formula	space group	case	theory	remark	result	measured
tetragonal CuSrO₂	-	-	r2SCAN+D3(BJ)-ATM	-	volume 13.0 Å³ per atom	-
FrPtH2	Cmcm	-	PBEsol	without LO-TO splitting	top optical phonon 1613 cm⁻¹	-
monoclinic ScGe₂SbSe₄S	No. 8	-	PBEsol	-	hole mass (harmonic mean over directions) 0.138 m_e; highest zone-centre vibration of the computed cell 280.4 cm⁻¹	-
cubic InHf₃N₄	No. 221	-	PBEsol	-	volume 11.8 Å³ per atom	-
monoclinic BiTaO₅	No. 15	-	r2SCAN+D3(BJ)	without LO-TO splitting	top optical phonon 912 cm⁻¹	-
hexagonal Co₅Mo	No. 189	-	PET-OMat-S (machine-learned potential)	without LO-TO splitting	top optical phonon 265 cm⁻¹	-
cubic PbMn₄Nb	No. 216	-	WC	-	density of states within about 0.2 eV of the Fermi level 1.423 states/eV per atom; spin polarisation near the Fermi level -11.25 %; largest spin moment on one atom 2.495 μB	-
Ga4PNSb2	Pmm2	-	r²SCAN	-	density of states within about 0.2 eV of the Fermi level 0.117 states/eV per atom	-
Bi2Cl2I3Br	P1	-	HLE16	doubtful	mean electron mass 1.07 electron masses	-
L12 Pd₃Ti	No. 221	ε_biax = -2% in the (001) plane	rVV10	-	volume 15.1 Å³ per atom	unstrained Pd3Ti (Pm-3m): volume 13.94 Å³/atom (diffraction)
ScGaN2	Pmc21	-	LDA	-	volume 12.4 Å³ per atom	-
tetragonal CdAgNaSiO₄	No. 82	-	PBEsol	-	bulk modulus 93 GPa	-
trigonal AlW₂	No. 164	-	HSE06	-	density of states within about 0.2 eV of the Fermi level 0.409 states/eV per atom; mean Fermi velocity 7.060 10⁵ m/s; shear modulus (Hill average) 112.8 GPa; Young's modulus (Hill average) 294.2 GPa; elastic constant C11 440.5 GPa; elastic constant C12 199.1 GPa	-
trigonal Sn₂GePb₅	No. 156	-	HISS	-	elastic constant C44 17.23 GPa; Poisson's ratio (Hill average) 0.281; longitudinal speed of sound in a polycrystal 2.903 km/s; transverse speed of sound in a polycrystal 1.601 km/s; elastic Debye temperature 160.1 K	-
Fe	Fm-3m	at 2.5 GPa	LDA	doubtful	volume 9.6 Å³ per atom	Fe (Fm-3m) at ambient pressure: volume 11.58 Å³/atom (diffraction)
Ti4Pt4Pb3Si	Amm2	on the lattice of Ti4Pt4Ge3Si	PBEsol	-	calculated smallest direct gap 0.756 eV	-